Calculated properties

Formula; Symmetry; Theory; Calculated bandgap [eV]; expt.
orthorhombic CdZn3Se4; Amm2, #38; HSE06; 2.1; CdZn3Se4 (alloy, F-43m): band gap = 2.46 eV (film, 15 K, photoluminescence)